Calculated properties

TiPbI₆ (P-3m1, #164) by DFT-r2SCAN -> r2SCAN high-frequency relative permittivity 4.41
Au₂SiTe₃ (Cc, #9) by DFT-HSE06 -> enthalpy of formation -0.1 eV/atom
Ge34Sb5 (P-1), (001) surface by RPBE (remark: relaxed again to a volume 9% larger than its try's) -> H adsorption energy (RPBE) -0.11 eV, OH adsorption energy using the revised PBE functional of Hammer, Hansen and Nørskov -0.14 eV, RPBE adsorption energy difference ΔE_H − ΔE_OH 0.04 eV
tugarinovite (molybdenum(IV) oxide), (10-1)-oriented surface by DFT-r2SCAN (remark: on (10−1), next to Mo and O) -> r2SCAN E_act for surface dissociation of H₂ (gas-phase initial state) 0.21 eV, r²SCAN barrier height ΔE‡ for dissociating adsorbed H₂ 0.50 eV, transition-state (TS) energy for H₂ splitting at the r2SCAN level 0.21 eV, EFS(H₂ dissociation, adjacent fragments, r²SCAN) -0.28 eV
MoPt₂P₇F₂₄ (R3m, #160), (21-31)-oriented surface by r2SCAN+rVV10 -> E_surf 0.1 J/m2
Ti₃Ba₆Te₂O₁₈ (Immm, #71) by DFT-r2SCAN -> bulk elastic modulus 115 GPa
ordered KIn₀.₅Ga₀.₅Te₂ (I-42m, #121) by r2SCAN+rVV10 -> bulk elastic modulus 22 GPa
RuZn6 (Fm-3m) by DFT-r2SCAN -> density 7.86 g/cm³, energy above the lowest-energy combination of other phases -35 meV/atom, cohesive energy Ec 2.32 eV/atom, DOS at EF 0.41 per eV per atom
Hf₃Sr₈Ge₅O₂₄ (I4₁/a, #88), (101)-oriented surface by DFT-r2SCAN (remark: perhaps lowered by a distortion) -> E_surf 1.4 J/m2
Ga₃Ag₃Te₂O₁₂ (Ia-3d, #230) by DFT-r2SCAN -> bulk elastic modulus 128 GPa
FeMo₂₀Si₄₂ (P2, #3) by DFT-r2SCAN -> density 6.27 g/cm³, energy above the lowest-energy combination of other phases 49 meV/atom, cohesive energy Ec 5.39 eV/atom
CuBe2AlTe4 (Pmn21) by r2SCAN+rVV10 -> density 5.21 g/cm³, energy above the lowest-energy combination of other phases 20 meV/atom, cohesive energy Ec 3.62 eV/atom
Pd₂Er₆Si (P-62m, #189) by BEEF-vdW (remark: 4f moments left out) -> magnetic moment per atom 0.0 μB per atom
Pt7AuSb16 (P-1) by r2SCAN+rVV10 -> average energy of a set of vacancies 1.72 eV
Li₂Cs₃GeAsP₂ (C222, #21) by DFT-HSE06 -> calculated E_gap 1.2 eV
VTi₂O₆ (P4₂/mnm, #136) by r2SCAN+U+rVV10 -> average volume per atom 10 Å3/atom
Ni2TiTe2 (Pnma) by DFT-r2SCAN -> magnetic moment per atom 0.0 μB per atom
Al₂Hf₇C₅ (R-3m, #166), (01-12)-oriented surface by DFT-r2SCAN -> E_surf 2.1 J/m2
Na₁₂C₅N₁₀ (C2/m, #12) by r2SCAN+rVV10 -> density 2.08 g/cm³, energy above the lowest-energy combination of other phases 27 meV/atom, cohesive energy Ec 4.24 eV/atom, DOS at EF 0.05 per eV per atom
Pd₃NiSi₄ (C2/m, #12), (31-1)-oriented surface, without spin polarization by DFT-r2SCAN -> work function 4.8 eV
GaZnNi₂₀V₆ (P2₁/m, #11) by DFT-r2SCAN -> magnetic moment per atom 0.0 μB per atom
Zr3Ti4N8 (R-3m), interstitial He by DFT-r2SCAN -> Δμ_tot of the cell upon incorporation of a single He atom 0.00 μB
InCl (indium monochloride) (Cmcm, #63) by DFT-HSE06 -> calculated lowest direct bandgap 1.76 eV, calculated band gap with SOC 1.50 eV
NaNb6Ge6Sb6 (I4/mmm) by r2SCAN+rVV10 -> enthalpy of formation -0.4 eV/atom
CuB₂C₈N₈ (copper(II) tetracyanidoborate) (C2/m, #12) by r2SCAN+rVV10 (remark: the magnetic order is undecided) -> magnetic moment per atom 0.1 μB per atom
Cs₂GeSe₃ (C2/m, #12) by DD-r2SCANH with spin-orbit coupling -> difference between the lowest direct and fundamental band gaps (E_dir − Eg) in DD-r2SCANH 0.08 eV
Gd2V2O2Se3 (R-3m), (10-17) surface by DFT-r2SCAN -> E_surf 0.7 J/m2
Be₇HgTe₈ (P-42m, #111) by DFT-r2SCAN -> highest longitudinal piezoelectric stress constant 0.17 C/m2, maximum longitudinal piezoelectric strain coefficient 2.0 pC/N, largest g33 over all crystal orientations 23.7 mV m/N, maximum shear piezoelectric coefficient 3.8 pC/N, hydrostatic charge constant (dh) 0.0 pC/N, highest piezoelectric coupling k² for thickness-longitudinal vibration 0.3 %
ordered W₂Ge₀.₅Si₂.₅ (Pmma, #51) by DFT-r2SCAN -> density 11.34 g/cm³, energy above the lowest-energy combination of other phases 32 meV/atom, cohesive energy Ec 6.11 eV/atom, DOS at EF 0.12 per eV per atom
MgSr₄SiTe₂Se (P6₃/mmc, #194) by G₀W₀@r2SCAN (with r2SCAN's spin-orbit coupling added) -> calculated spin-orbit-corrected G0W0 minimum direct gap 2.06 eV, calculated energy of the minimum direct gap above Eg in G₀W₀ with SO coupling 0.64 eV
Zn₃Sr₃Ge₄O₁₄ (P1, #1) by MS2 -> density 4.68 g/cm³
SrHfO3 (Pnma) by DFT-HSE06 -> calculated E_gap 5.9 eV; vs measured: SrHfO3 (Pnma): band gap 6.1 eV (film, spectroscopic ellipsometry)